Computed values

formula & symmetry & system & method & V/N [A^3/atom] & lab value \\
\hline
tetragonal CuZn2GaS4 (copper zinc gallium sulfide) & I-42m & - & PET-OMAD-S (machine-learned potential) & 18.7 & volume = 19.03 Å³/atom (299 K, diffraction) \\
trigonal Ni3Ga2Ge (nickel gallium germanide) & P-3m1 & - & GGA-PBEsol & 12.0 & - \\
trigonal BaCaCu2Si2 (barium calcium copper silicide) & P-3m1 & - & HSE & 22.8 & - \\
cubic Cs3TeO4F & P-43m & under biaxial strain of +3% in the (111) plane & r2SCAN+D4 & 26.8 & - \\